First-principles data

Formula & Space group & System & Method & Remark & Calculated band-gap energy [eV] & measured \\
\hline
zinc silicon nitride & R3m, no. 160 & - & PBE0@PBE & - & 2.75 & - \\
β1-NiZn & P4/mmm & - & r2SCAN meta-GGA & - & 0.00 & - \\
ilmenite-type zinc metatitanate & - & (10-11) surface, 8.4 Å thin film & HSE06 hybrid DFT & - & 4.45 & bulk ZnTiO3 (R-3): band gap = 3.1 eV \\
Na3Pb2 & Cmmm, no. 65 & - & DFT-LDA & - & 0.00 & - \\
C2GeSi & R3m, no. 160 & (11-20) surface, slab thickness 9.5 Å, H-passivated & DFT-LDA & - & 2.08 & - \\
Mo2W & Fmmm, no. 69 & (010) surface, 8.9 Å thin film & DFT (PBE) & - & 0.00 & - \\
GeSc2Se2Te2 & Imm2, no. 44 & (010) surface, 8.5 Å thin film & HSEsol & - & 1.27 & - \\
Ge3SSeTe & P3m1, no. 156 & (11-20) surface, 4.0 Å thin film & DFT (PBEsol) & doubtful: the cells may differ in a second way, such as a distortion that only some of them made, so their differences needn't come from the stated change & 0.97 & - \\
AsMg3P & Pmm2, no. 25 & - & DFT (PBE) & - & 1.26 & - \\
AlGa2Sb3 & Imm2, no. 44 & (010) surface, 19.5 Å thin film & PBE0@PBE & - & 1.72 & - \\
PtSeTe & P3m1, no. 156 & (11-20) surface, 3.9 Å thin film & DFT (PBE) & - & 0.50 & - \\
NaCl-type sodium hydride & - & (110) surface, 8.5 Å thin film & PBE0@PBE & - & 4.28 & - \\
AsP & C2, no. 5 & - & r2SCAN+D3(BJ) & - & 0.00 & P0.5As0.5 (alloy, Cmce): band gap = 0.26 eV (absorption edge from polarised infrared reflection) \\
AlGa2In2P5 & I-4m2, no. 119 & - & HSE06 hybrid DFT & - & 1.87 & - \\
CdHgSe4Zn2 & Pm, no. 6 & - & HSE06@PBE & - & 1.13 & - \\
Li4NH & I41/a & (110) surface, 8.5 Å film & PBE+D2 & - & 1.92 & - \\
Bi3SbTe6 & Pm & sheet, 2 layers & HSE06@PBE & - & 0.93 & - \\
In3Ga2AsSb4 & R3m & (11-20) surface, 9.0 Å film & DFT (PBE) & - & 0.75 & - \\
Al2PAs & R3m & (11-20) surface, 9.9 Å film & DFT-LDA & - & 0.78 & - \\
NbTa & Pm-3m, no. 221 & - & RPBE & - & 0.00 & - \\
InGaAlAs3 & P3m1 & - & HSEsol & - & 0.91 & - \\
NbO3Sr & R-3m, no. 166 & - & DFT (PBEsol) & - & 0.00 & - \\
zinc-blende magnesium selenide & F-43m, no. 216 & - & HSE06@PBE & - & 3.56 & band gap = 4.05 eV (zinc blende, 300 K) \\
HfO2 & P42/nmc & (100) surface, 8.9 Å film & revPBE & - & 3.14 & HfO2 (phase not stated): band gap = 6.0 eV (gate dielectric) \\